According to PW91, TmYAg$_2$ in Fm$\bar{3}$m, cubic (under biaxial strain of +1.5% in the (111) plane, other dimensions fixed) has a density of states within about 0.2 eV of the Fermi energy of 3.550 states/eV per atom, a ⟨v$_F$⟩ of 1.065 10⁵ m/s, a spin polarisation near the Fermi level of -81.15 % and a maximum spin magnetic moment on a single atom of 1.275 μB.
Experimentally, Sn (Fd-3m) has a C11 of 69 GPa (gray tin, 300 K), a C12 of 29 GPa (diamond) and a C44 of 36.2 GPa (gray tin, 300 K). Experimentally, Sn (body-centred tetragonal, I41/amd) has a Young's modulus of 55 GPa. Experimentally, Sn (tetragonal, I41/amd) has a shear modulus of 18 GPa (298 K). At the r2SCAN meta-GGA level, α-Sn in Fd$\bar{3}$m, cubic shows a density of states within about 0.2 eV of the Fermi energy of 0.029 states/eV per atom, a Hill shear modulus of 25.37 GPa, a Hill-averaged Young's modulus of 63.74 GPa, a second-order elastic constant C$_{11}$ of 67.49 GPa, a second-order elastic constant C$_{12}$ of 31.59 GPa and a second-order elastic constant C$_{44}$ of 32.00 GPa.
At the LAK level, W$_3$Mo$_2$ in C2/m, monoclinic shows a density of states within about 0.2 eV of the Fermi energy of 0.428 states/eV per atom.
At the PBE+D3 level, Ag₄AsBr in R-3m shows a density of states within about 0.2 eV of the Fermi energy of 0.165 states/eV per atom.
According to DFT (PBEsol), AlCu in P$\bar{1}$, triclinic has a density of states within about 0.2 eV of the Fermi energy of 0.223 states/eV per atom.
According to DFT (PBEsol), ThCr2Si2-type BaRu$_2$As$_2$ (biaxial ε$_∥$ = -2.25%, (001) plane) has a density of states within about 0.2 eV of the Fermi energy of 0.438 states/eV per atom.
According to optB88-vdW, monoclinic ordered PtS₀.₅Se₀.₅Te in Pm ((001) in-plane biaxial strain of +2%, no out-of-plane cell relaxation) has a density of states within about 0.2 eV of the Fermi energy of 0.283 states/eV per atom, an E$_{strain}$ of 7.240 meV per atom and a mean biaxial stress (tension positive) of 2.344 GPa.
According to WC, Co$_4$HfZrSi$_4$ in C2/m, monoclinic (under uniaxial strain of +1.5% in the [001] direction) has a density of states within about 0.2 eV of the Fermi energy of 0.568 states/eV per atom.
As measured, unstrained CrAu4 (Au4X structure, I4/m) has an ordered moment of 3.2 μB (for Cr, literature magnetic measurement). At the DFT (PBE) level, CrAu$_4$ in I4/m, tetragonal (at the lattice parameters of TiAu$_4$) shows a density of states within about 0.2 eV of the Fermi energy of 0.500 states/eV per atom, a spin polarisation near the Fermi level of 28.29 %, a maximum spin magnetic moment on a single atom of 3.534 μB, an unscreened plasma energy averaged over polarisation directions of 5.531 eV, a Drude ħω_p (ab-plane component) of 5.622 eV and an ω$_p$ ∥ c of 5.344 eV.
At the DFT (PBE) level, KCu4O3 in P4/mmm shows a density of states within about 0.2 eV of the Fermi energy of 0.665 states/eV per atom.
In experiments on Ru (P63/mmc), the shear modulus is 172.6 GPa and the Young's modulus is 414 GPa (annealed). At the DFT (PBE) level, face-centered cubic Ru shows a density of states within about 0.2 eV of the Fermi energy of 1.111 states/eV per atom, a ⟨v$_F$⟩ of 6.720 10⁵ m/s, a Hill shear modulus of 184.4 GPa, a Hill-averaged Young's modulus of 461.9 GPa, a second-order elastic constant C$_{11}$ of 474.8 GPa and a second-order elastic constant C$_{12}$ of 229.3 GPa.
At the DFT (PBEsol) level, Na$_2$CoNiO$_4$ in P$\bar{3}$m1, trigonal (biaxial ε$_∥$ = -1.6%, (0001) plane) shows a density of states within about 0.2 eV of the Fermi energy of 0.402 states/eV per atom, a spin polarisation near the Fermi level of 79.36 %, a maximum spin magnetic moment on a single atom of 0.732 μB, an E$_{strain}$ of 5.507 meV per atom and a mean biaxial stress (tension positive) of -5.550 GPa.
At the vdW-DF2 level, KTiOSe in Pmm2, orthorhombic shows a density of states within about 0.2 eV of the Fermi energy of 0.413 states/eV per atom, a ⟨v$_F$⟩ of 1.620 10⁵ m/s, a spin polarisation near the Fermi level of 95.59 % and a maximum spin magnetic moment on a single atom of 0.947 μB.
According to r2SCAN meta-GGA, CsCl-type ZrRu has a density of states within about 0.2 eV of the Fermi energy of 0.258 states/eV per atom.
At the revPBE level, L12 Fe$_3$Pd in Pm$\bar{3}$m, cubic shows a density of states within about 0.2 eV of the Fermi energy of 1.152 states/eV per atom, a ⟨v$_F$⟩ of 3.071 10⁵ m/s, a spin polarisation near the Fermi level of -74.08 % and a maximum spin magnetic moment on a single atom of 2.715 μB.
According to DFT (PBE), CaTe3 in P4/mmm (remark: doubtful) has a density of states within about 0.2 eV of the Fermi energy of 0.279 states/eV per atom.
In experiments on MnAs (P63/mmc), the ordered moment is 3.5 μB (NiAs type, powder, for Mn, 130 K, magnetic form factor extrapolated to zero scattering vector, neutron diffraction). At the DFT (PBE) level, NiAs-type MnAs shows a density of states within about 0.2 eV of the Fermi energy of 0.677 states/eV per atom, a ⟨v$_F$⟩ of 3.406 10⁵ m/s, a spin polarisation near the Fermi level of -20.06 % and a maximum spin magnetic moment on a single atom of 2.898 μB.
At the revTPSS level, NiAs-type MoN in P6$_3$/mmc, hexagonal shows a density of states within about 0.2 eV of the Fermi energy of 0.453 states/eV per atom.
At the DFT (PBE) level, CuIn2Te4 in I-4 shows a density of states within about 0.2 eV of the Fermi energy of 0.524 states/eV per atom.
According to DFT (PBE), FeNiTe$_2$ in P$\bar{3}$m1, trigonal (biaxial ε$_∥$ = -3%, (10$\bar{1}$0) plane) has a density of states within about 0.2 eV of the Fermi energy of 0.896 states/eV per atom and a ⟨v$_F$⟩ of 3.203 10⁵ m/s.
According to DFT (PBE), MgSnAs$_2$ in R3m, rhombohedral (under uniaxial strain of +0.75% in the [11$\bar{2}$0] direction) (remark: doubtful) has a density of states within about 0.2 eV of the Fermi energy of 0.078 states/eV per atom.
At the WC level, cubic perovskite SrNbO$_3$ (biaxial ε$_∥$ = +1%, (001) plane) shows a density of states within about 0.2 eV of the Fermi energy of 0.242 states/eV per atom, an E$_{strain}$ of 3.044 meV per atom and a mean biaxial stress (tension positive) of 3.747 GPa.
According to DFT (PBE), WReS$_3$Te in P3m1, trigonal has a density of states within about 0.2 eV of the Fermi energy of 0.346 states/eV per atom.
According to AM05, KTi2TaO6 in P4mm (at 5 GPa) (remark: not the ground state) has a density of states within about 0.2 eV of the Fermi energy of 0.281 states/eV per atom, a spin polarisation near the Fermi level of 74.59 % and a maximum spin magnetic moment on a single atom of 1.141 μB.